Relaxed structures from a DFT study of H on Te's site in CdTe (F-43m)

They can include metastable forms and reference structures, such as a clean host or a free molecule. Learned potentials proposed many of the starting structures, and made any amorphous part.

A periodic cell (Cd27HTe26, charge -3), relaxed in HSE06:
54
Lattice="9.7754 0 -9.7754 0 9.7754 -9.7754 9.7754 9.7754 0" pbc="T T T"
Cd 10.491 10.374 -19.416
Cd 16.266 16.35 -19.382
Te 14.449 14.595 -18.093
Te 17.997 18.084 -18.028
H 11.339 9.791 -17.791
Cd 11.597 12.554 -16.8
Cd 12.635 9.897 -16.4
Cd 16.063 13.083 -16.357
Cd 6.641 9.838 -16.264
Cd 13.022 16.259 -16.297
Cd 19.437 16.408 -16.322
Te 8.281 11.548 -14.777
Te 14.555 11.35 -14.683
Te 11.33 14.651 -14.706
Te 17.803 14.665 -14.748
Te 14.68 17.945 -14.73
Te 11.303 8.118 -14.568
Cd 3.3 9.785 -13.054
Cd 6.561 12.963 -13.067
Cd 13.022 13.123 -13.064
Cd 13.087 6.597 -13.026
Cd 9.646 9.853 -13.044
Cd 16.312 9.956 -12.99
Cd 19.462 13.117 -13.05
Cd 16.252 16.319 -13.039
Te 11.316 5.025 -11.487
Te 8.051 8.194 -11.37
Te 14.694 8.21 -11.372
Te 11.372 11.444 -11.405
Te 4.768 11.507 -11.371
Te 14.701 14.647 -11.357
Te 8.086 14.715 -11.391
Te 11.429 17.951 -11.439
Te 18.04 11.398 -11.328
Cd 12.236 2.892 -9.795
Cd 3.296 6.603 -9.793
Cd 6.386 9.845 -9.767
Cd 13.039 9.856 -9.761
Cd 9.751 13.11 -9.778
Cd 6.697 3.361 -9.699
Cd 9.665 6.529 -9.726
Te 11.385 8.189 -8.152
Te 4.846 8.201 -8.062
Te 8.085 11.46 -8.148
Te 14.701 11.464 -8.134
Te 11.386 14.734 -8.139
Te 8.374 4.782 -7.972
Cd 6.617 6.502 -6.618
Cd 3.268 3.332 -6.521
Cd 9.754 9.838 -6.519
Te 4.93 4.928 -4.889
Te 8.115 8.208 -4.882
Te 11.396 11.461 -4.887
Cd 9.764 6.571 -3.256

A periodic cell (Cd27HTe26, charge -2, net moment 1 μB), relaxed in HSE06:
54
Lattice="9.7754 0 -9.7754 0 9.7754 -9.7754 9.7754 9.7754 0" pbc="T T T"
Cd 10.102 9.916 -19.269
Te 14.638 14.727 -17.966
H 11.401 10.034 -17.908
Te 17.927 17.981 -17.902
Cd 10.721 12.975 -17.173
Cd 12.717 9.903 -16.567
Cd 16.185 13.066 -16.307
Cd 9.716 6.553 -16.248
Cd 6.6 9.875 -16.208
Cd 13.058 16.329 -16.24
Te 14.535 11.325 -14.803
Te 8.293 11.596 -14.798
Te 11.355 14.623 -14.769
Te 11.36 8.182 -14.648
Te 17.876 14.628 -14.647
Te 14.672 18.002 -14.629
Cd 9.685 9.87 -13.094
Cd 13.026 13.058 -13.139
Cd 9.766 3.292 -12.957
Cd 6.497 6.539 -13.021
Cd 13.041 6.595 -13.047
Cd 3.258 9.834 -12.953
Cd 16.303 9.96 -13.044
Cd 6.523 12.955 -13.031
Te 11.414 4.961 -11.408
Te 8.091 8.222 -11.407
Te 14.687 8.221 -11.426
Te 11.394 11.435 -11.428
Te 14.688 14.594 -11.419
Te 8.126 14.685 -11.426
Te 11.405 17.902 -11.406
Te 18.062 11.329 -11.287
Te 4.724 11.543 -11.242
Cd 6.64 3.284 -9.756
Cd 3.317 6.529 -9.814
Cd 9.711 6.552 -9.79
Cd 16.313 6.598 -9.769
Cd 6.425 9.832 -9.762
Cd 13.037 9.833 -9.772
Cd 9.778 13.087 -9.784
Cd 12.624 3.216 -9.415
Te 11.405 8.169 -8.152
Te 8.123 11.444 -8.151
Te 8.271 4.835 -8.076
Te 4.884 8.136 -8.117
Te 14.691 11.438 -8.136
Te 11.396 14.71 -8.138
Cd 3.269 3.312 -6.517
Cd 6.583 6.512 -6.533
Cd 9.779 9.819 -6.522
Te 4.913 4.906 -4.866
Te 8.141 8.195 -4.877
Te 11.406 11.443 -4.871
Cd 9.8 6.519 -3.31

A periodic cell (Cd27HTe26, charge +1), relaxed in DD-RSH-CAM with forces of up to 0.13 eV/Å left:
54
Lattice="9.7754 0 -9.7754 0 9.7754 -9.7754 9.7754 9.7754 0" pbc="T T T"
Cd 16.31 16.291 -19.492
H 11.423 11.369 -18.896
Te 14.499 14.478 -18.094
Te 18.087 18.064 -18.061
Te 17.89 14.679 -14.784
Te 14.711 17.862 -14.797
Te 11.375 8.068 -14.601
Te 8.107 11.355 -14.611
Te 14.744 11.445 -14.577
Te 11.468 14.713 -14.586
Cd 19.498 13.085 -13.122
Cd 16.305 16.291 -13.095
Cd 13.106 19.481 -13.145
Cd 9.806 9.789 -12.98
Cd 6.472 13.048 -12.969
Cd 13.026 13.012 -12.956
Cd 9.769 16.357 -12.959
Te 11.358 4.823 -11.396
Te 8.139 8.117 -11.431
Te 14.676 8.127 -11.369
Te 4.855 11.334 -11.42
Te 11.412 11.385 -11.354
Te 17.979 11.449 -11.382
Te 8.15 14.656 -11.381
Te 14.694 14.673 -11.416
Te 11.477 17.953 -11.405
Cd 9.805 6.55 -9.794
Cd 6.563 9.796 -9.8
Cd 9.767 13.032 -9.75
Cd 16.261 13.006 -9.78
Cd 13.014 16.246 -9.785
Cd 13.046 9.756 -9.739
Te 8.133 4.894 -8.186
Te 4.882 8.143 -8.192
Te 11.398 8.131 -8.129
Te 8.15 11.379 -8.134
Te 14.658 11.401 -8.13
Te 11.417 14.637 -8.136
Cd 13.074 6.446 -6.627
Cd 16.355 9.752 -6.617
Cd 6.46 13.065 -6.623
Cd 9.758 16.335 -6.614
Cd 3.257 3.252 -6.48
Cd 6.509 6.532 -6.535
Cd 9.784 9.778 -6.491
Cd 9.425 3.638 -6.106
Cd 3.648 9.409 -6.077
Te 4.899 4.889 -4.882
Te 8.14 8.129 -4.882
Te 11.408 11.388 -4.869
Cd 3.28 6.453 -3.171
Cd 6.594 9.755 -3.164
Cd 2.95 2.914 -0.051
Cd 0.333 0.301 -0.041

A periodic cell (Cd27HTe26, net moment 1 μB), relaxed in DD-RSH-CAM with forces of up to 0.11 eV/Å left:
54
Lattice="9.7754 0 -9.7754 0 9.7754 -9.7754 9.7754 9.7754 0" pbc="T T T"
Cd 16.279 16.276 -19.494
Cd 12.764 12.333 -19.039
H 11.113 11.253 -18.858
Te 14.544 14.494 -18.013
Te 18.015 18.01 -17.999
Cd 13.118 10.12 -16.477
Cd 13.102 16.266 -16.372
Cd 9.844 6.646 -16.288
Cd 16.312 13.146 -16.286
Te 11.563 8.27 -14.753
Te 18.013 14.72 -14.684
Te 14.698 17.899 -14.711
Te 8.09 11.365 -14.577
Te 14.747 11.469 -14.614
Te 11.468 14.688 -14.622
Cd 6.569 6.539 -13.06
Cd 9.878 9.749 -13.053
Cd 3.3 9.76 -13.061
Cd 9.835 3.35 -12.972
Cd 12.971 6.471 -12.977
Cd 13.072 13.022 -12.976
Cd 9.773 16.321 -12.996
Cd 6.413 13.028 -12.922
Te 17.89 11.432 -11.469
Te 8.241 8.108 -11.421
Te 14.648 8.108 -11.382
Te 11.408 11.413 -11.375
Te 8.135 14.654 -11.388
Te 14.689 14.709 -11.408
Te 11.412 17.946 -11.405
Te 4.815 11.35 -11.297
Te 11.572 4.684 -11.215
Cd 9.889 0.219 -9.834
Cd 3.258 6.542 -9.78
Cd 9.9 6.457 -9.828
Cd 6.595 9.748 -9.812
Cd 13.033 9.768 -9.76
Cd 16.263 13.006 -9.806
Cd 9.769 13.048 -9.737
Te 8.117 4.905 -8.196
Te 4.877 8.195 -8.174
Te 11.399 8.136 -8.127
Te 8.133 11.41 -8.126
Te 14.648 11.411 -8.138
Te 11.411 14.686 -8.14
Cd 16.318 9.773 -6.577
Cd 3.232 3.267 -6.498
Cd 6.456 6.543 -6.531
Cd 9.776 9.803 -6.503
Cd 9.427 3.599 -6.149
Te 4.873 4.878 -4.868
Te 8.145 8.111 -4.907
Te 11.401 11.403 -4.857
Cd 6.513 9.716 -3.251

A periodic cell (Cd27HTe26, charge -1), relaxed in DD-RSH-CAM:
54
Lattice="9.7754 0 -9.7754 0 9.7754 -9.7754 9.7754 9.7754 0" pbc="T T T"
Te 14.692 14.662 -17.872
Te 17.915 18.004 -17.928
H 12.841 11.409 -17.748
Cd 9.808 6.655 -16.301
Cd 12.915 16.195 -16.263
Cd 16.379 13.111 -16.221
Cd 16.209 19.5 -16.245
Te 11.164 14.447 -14.9
Te 11.547 8.319 -14.804
Te 8.084 11.413 -14.694
Te 14.755 11.459 -14.594
Te 18.036 14.73 -14.616
Te 14.536 17.863 -14.647
Cd 12.916 13.094 -13.158
Cd 9.787 9.803 -13.134
Cd 16.266 16.305 -13.051
Cd 12.944 6.529 -13.011
Cd 16.325 9.751 -12.972
Cd 9.861 16.27 -13.044
Cd 12.898 19.464 -12.962
Cd 9.815 3.289 -12.92
Te 8.23 8.095 -11.466
Te 14.531 14.705 -11.48
Te 14.62 8.135 -11.389
Te 4.851 11.321 -11.395
Te 11.377 11.416 -11.433
Te 17.897 11.428 -11.366
Te 8.13 14.667 -11.414
Te 11.152 18.084 -11.265
Te 11.559 4.717 -11.205
Cd 16.206 13.114 -9.855
Cd 12.893 16.393 -9.884
Cd 9.796 6.428 -9.779
Cd 16.311 6.558 -9.757
Cd 6.576 9.707 -9.832
Cd 12.999 9.809 -9.764
Cd 9.754 13.043 -9.768
Cd 3.359 12.687 -9.403
Cd 9.711 0.805 -9.076
Te 8.074 4.885 -8.161
Te 4.893 8.095 -8.217
Te 8.115 11.393 -8.151
Te 11.377 14.695 -8.156
Te 11.374 8.131 -8.149
Te 14.645 11.419 -8.149
Cd 9.749 2.774 -7.069
Cd 3.496 10.044 -6.736
Cd 6.487 6.517 -6.489
Cd 9.754 9.786 -6.507
Cd 12.992 13.043 -6.529
Te 4.827 4.888 -4.861
Te 8.145 8.118 -4.87
Te 11.378 11.407 -4.866
Cd 6.474 3.254 -3.233

A periodic cell (Cd27HTe26, charge -2, net moment 1 μB), relaxed in DD-RSH-CAM:
54
Lattice="9.7754 0 -9.7754 0 9.7754 -9.7754 9.7754 9.7754 0" pbc="T T T"
Cd 10.101 9.926 -19.273
Cd 12.612 12.971 -19.181
Te 14.632 14.724 -17.975
H 11.4 10.027 -17.907
Te 17.931 17.987 -17.906
Cd 10.695 12.93 -17.146
Cd 12.719 9.913 -16.564
Cd 16.183 13.067 -16.311
Cd 9.716 6.555 -16.248
Cd 6.606 9.881 -16.208
Cd 13.058 16.327 -16.239
Te 14.536 11.326 -14.803
Te 8.318 11.614 -14.823
Te 11.346 14.621 -14.772
Te 11.363 8.186 -14.651
Te 17.876 14.627 -14.648
Te 14.675 18.007 -14.63
Cd 9.685 9.875 -13.1
Cd 13.023 13.059 -13.141
Cd 9.768 3.293 -12.955
Cd 6.496 6.538 -13.021
Cd 13.043 6.596 -13.048
Cd 3.257 9.835 -12.951
Cd 16.304 9.963 -13.044
Cd 6.531 12.949 -13.039
Te 11.421 4.959 -11.404
Te 8.092 8.226 -11.409
Te 14.689 8.224 -11.427
Te 11.395 11.435 -11.428
Te 14.688 14.592 -11.419
Te 8.124 14.684 -11.427
Te 11.4 17.904 -11.403
Te 18.062 11.33 -11.287
Te 4.725 11.549 -11.243
Cd 6.642 3.284 -9.753
Cd 3.317 6.53 -9.813
Cd 9.71 6.55 -9.791
Cd 16.313 6.599 -9.77
Cd 6.423 9.833 -9.761
Cd 13.037 9.831 -9.772
Cd 9.778 13.088 -9.784
Te 11.405 8.167 -8.152
Te 8.124 11.445 -8.15
Te 8.276 4.832 -8.066
Te 4.881 8.14 -8.111
Te 14.691 11.438 -8.135
Te 11.396 14.712 -8.138
Cd 3.269 3.313 -6.517
Cd 6.583 6.512 -6.532
Cd 9.779 9.818 -6.522
Te 4.915 4.904 -4.864
Te 8.139 8.198 -4.874
Te 11.406 11.444 -4.872
Cd 9.799 6.518 -3.31

A periodic cell (Cd27HTe26, charge -3), relaxed in DD-RSH-CAM with forces of up to 0.12 eV/Å left:
54
Lattice="9.7754 0 -9.7754 0 9.7754 -9.7754 9.7754 9.7754 0" pbc="T T T"
Cd 10.482 10.373 -19.413
Cd 16.267 16.351 -19.378
Te 14.44 14.588 -18.107
Te 18.007 18.096 -18.043
H 11.33 9.77 -17.787
Cd 11.568 12.554 -16.795
Cd 12.637 9.895 -16.396
Cd 16.057 13.082 -16.361
Cd 6.651 9.842 -16.266
Cd 13.02 16.253 -16.299
Cd 19.435 16.413 -16.327
Te 8.303 11.568 -14.798
Te 17.803 14.664 -14.754
Te 14.556 11.347 -14.681
Te 11.315 14.653 -14.705
Te 14.681 17.947 -14.735
Te 11.303 8.117 -14.566
Cd 6.568 12.96 -13.073
Cd 13.02 13.124 -13.068
Cd 13.093 6.599 -13.026
Cd 3.3 9.785 -13.05
Cd 9.644 9.858 -13.05
Cd 16.313 9.955 -12.988
Cd 19.46 13.116 -13.046
Cd 16.252 16.317 -13.04
Te 11.319 5.032 -11.49
Te 8.052 8.195 -11.368
Te 14.7 8.21 -11.37
Te 11.372 11.445 -11.406
Te 4.77 11.517 -11.37
Te 14.701 14.643 -11.354
Te 8.081 14.717 -11.39
Te 11.42 17.955 -11.434
Te 18.039 11.393 -11.324
Cd 12.235 2.894 -9.797
Cd 3.295 6.606 -9.792
Cd 6.384 9.847 -9.765
Cd 13.041 9.855 -9.762
Cd 9.75 13.111 -9.779
Cd 6.705 3.36 -9.694
Cd 9.663 6.523 -9.721
Te 11.386 8.188 -8.152
Te 4.847 8.201 -8.055
Te 8.086 11.463 -8.147
Te 14.704 11.465 -8.135
Te 11.385 14.737 -8.139
Te 8.395 4.762 -7.952
Cd 6.624 6.495 -6.621
Cd 3.269 3.332 -6.521
Cd 9.753 9.837 -6.518
Te 4.935 4.928 -4.889
Te 8.111 8.208 -4.882
Te 11.396 11.462 -4.885
Cd 9.759 6.573 -3.253

A periodic cell (Cd27HTe26, atomic moments summing to 0.5 μB), relaxed in r2SCAN+rVV10:
54
Lattice="9.7754 0 -9.7754 0 9.7754 -9.7754 9.7754 9.7754 0" pbc="T T T"
Cd 16.244 16.245 -19.46
Cd 12.285 12.5 -19.279
Te 14.428 14.464 -18.124
Te 18.058 18.024 -18.109
H 11.329 12.375 -17.59
Cd 6.65 9.778 -16.378
Cd 10.023 13.09 -16.433
Cd 16.212 13.123 -16.434
Cd 13.122 16.234 -16.357
Te 8.248 11.484 -14.778
Te 17.886 14.674 -14.767
Te 14.736 17.929 -14.777
Te 11.361 8.033 -14.604
Te 14.69 11.466 -14.64
Te 11.432 14.719 -14.634
Cd 3.351 9.753 -13.079
Cd 9.767 9.843 -13.062
Cd 19.503 13.083 -13.099
Cd 16.307 16.323 -13.087
Cd 16.302 9.795 -12.978
Cd 6.492 12.978 -13.009
Cd 13.001 13.069 -12.998
Cd 13.03 6.417 -12.918
Te 11.466 17.873 -11.488
Te 14.667 8.113 -11.384
Te 8.134 8.182 -11.442
Te 11.419 11.38 -11.391
Te 17.961 11.42 -11.403
Te 8.107 14.628 -11.384
Te 14.711 14.662 -11.43
Te 11.359 4.765 -11.322
Te 4.722 11.45 -11.304
Cd 6.539 3.266 -9.78
Cd 9.753 6.55 -9.81
Cd 6.499 9.857 -9.831
Cd 0.392 10.045 -9.841
Cd 9.763 13.021 -9.775
Cd 13.006 16.241 -9.815
Cd 13.04 9.759 -9.746
Te 4.9 8.106 -8.207
Te 14.691 11.391 -8.155
Te 11.415 14.62 -8.15
Te 8.174 4.875 -8.141
Te 11.41 8.108 -8.138
Te 8.138 11.384 -8.136
Cd 9.728 16.327 -6.635
Cd 6.527 6.495 -6.508
Cd 9.798 9.772 -6.516
Cd 13.04 13 -6.508
Cd 3.615 9.392 -6.12
Te 4.883 4.855 -4.872
Te 8.118 8.156 -4.89
Te 11.409 11.381 -4.87
Cd 9.708 6.52 -3.243

A periodic cell (Cd27HTe26, atomic moments summing to 0.5 μB), relaxed in r2SCAN+rVV10:
54
Lattice="9.7754 0 -9.7754 0 9.7754 -9.7754 9.7754 9.7754 0" pbc="T T T"
Cd 16.326 16.335 -19.474
Cd 10.026 10.579 -18.94
H 11.756 11.521 -18.919
Te 14.556 14.546 -18.033
Te 18.004 18.077 -17.972
Cd 9.666 12.602 -16.604
Cd 19.486 16.323 -16.369
Cd 12.936 16.123 -16.3
Cd 16.228 19.465 -16.26
Te 11.177 14.462 -14.826
Te 17.886 14.669 -14.705
Te 14.533 17.811 -14.696
Te 11.347 8.125 -14.644
Te 8.07 11.317 -14.621
Te 14.757 11.458 -14.54
Cd 12.905 13.101 -13.085
Cd 16.238 16.293 -13.055
Cd 13.041 6.529 -12.999
Cd 9.75 9.797 -12.963
Cd 19.518 13.077 -13.049
Cd 9.876 16.338 -12.987
Cd 12.973 19.47 -12.991
Cd 16.428 9.793 -12.894
Te 4.926 11.354 -11.488
Te 11.413 4.859 -11.397
Te 8.121 8.084 -11.406
Te 14.682 8.146 -11.379
Te 11.409 11.388 -11.378
Te 8.174 14.697 -11.376
Te 14.554 14.682 -11.432
Te 18.019 11.462 -11.27
Te 11.228 18.123 -11.23
Cd 9.779 6.509 -9.766
Cd 6.552 9.81 -9.797
Cd 3.134 12.799 -9.834
Cd 9.775 13.048 -9.758
Cd 16.226 13.095 -9.814
Cd 12.896 16.365 -9.849
Cd 13.041 9.779 -9.735
Te 8.141 4.847 -8.157
Te 4.893 8.116 -8.199
Te 11.404 8.11 -8.133
Te 8.158 11.38 -8.131
Te 14.672 11.398 -8.127
Te 11.405 14.66 -8.132
Cd 6.488 13.066 -6.587
Cd 3.261 3.255 -6.495
Cd 6.564 6.534 -6.52
Cd 9.803 9.776 -6.492
Cd 3.672 9.444 -6.103
Te 4.89 4.909 -4.894
Te 8.168 8.138 -4.851
Te 11.405 11.399 -4.858
Cd 6.546 3.337 -3.25
